Calculated properties

Compound  Symmetry  System  Method  Volume per atom [Å^3/atom]  measured
Co3S4  Fd-3m, no. 227  +0.8% uniaxial strain along [001]  DFT-PBE  14.3  unstrained Co3S4 (Fd-3m): volume = 14.84 Å³/atom (diffraction)
Cu3Au-type Pt3V  -  -  DFT-PBEsol  14.5  volume = 14.49 Å³/atom (diffraction)
InNa3F6  Fm-3m, no. 225  -  DFT-PBEsol  15.1  -
Ni6PtFe  P4/mmm, no. 123  -0.5% biaxial strain in the (110) plane  SevenNet-l3i5 (machine-learned potential)  11.4  -
Ni3RuGe2Si2  Pm, no. 6  -  revTPSS  12.8  -
C  R-3m, no. 166  started as R-3m (form 2)  rev-vdW-DF2  8.9  C (Fd-3m): volume = 5.67 Å³/atom (diffraction)
W3MoS6Se2  Imm2  -  DFT (LDA)  17.7  -
PtSi  Fm-3m, no. 225  -  DFT-PBE  16.1  PtSi (Pnma): volume = 14.95 Å³/atom (diffraction)
Ir3Ge7  Im-3m, no. 229  -  DFT-PBEsol  16.3  -
Zn4S3O  Cm, no. 8  -  vdW-DF2  19.7  -
SnSiS4  I-4, no. 82  -  DFT-PBEsol  24.5  -
Ga4P3N  Cm, no. 8  -1.2% biaxial strain in the (010) plane  SevenNet-l3i5 (machine-learned potential)  18.2  -
Ga3InAs4  R3m, no. 160  -  MACE-MPA-0 (machine-learned potential)  25.2  -
Sc2Al2C2Ge  R3m  -  SevenNet-0 (machine-learned potential)  16.3  -
AlB3Sb4  P-43m, no. 215  -  CHGNet 0.3.0 (machine-learned potential)  21.0  -
Ag  -  -  GFN1-xTB (tight binding)  18.9  volume = 17.06 Å³/atom (diffraction)
fluorite-type PtAl2  Fm-3m  -  EAM (force field)  16.9  volume = 17.20 Å³/atom (diffraction)
Ga4PAs3  Amm2, no. 38  -  DFT-PBE  23.0  -
Mn2P2S3Se3  R3, no. 146  -  rev-vdW-DF2  21.4  -
Hf4CN2  I-4m2  -1.5% uniaxial strain along [110]  DFT-PBE  13.6  -
Pt2La2O7  Fd-3m, no. 227  -  PET-OMAD-S (machine-learned potential)  13.4  -
B11 AgTi  P4/nmm, no. 129  at 6 GPa  PET-OMat-S (machine-learned potential)  16.6  AgTi (P4/mmm) at ambient pressure: volume = 17.17 Å³/atom (diffraction)
LaRu3SiSb  P-6m2  +0.8% uniaxial strain along [1-100]  PET-OMAD-S (machine-learned potential)  18.1  -
Mg2TiGeO6  R3  +1.6% uniaxial strain along [0001]  rigid-ion Morse (force field)  10.4  -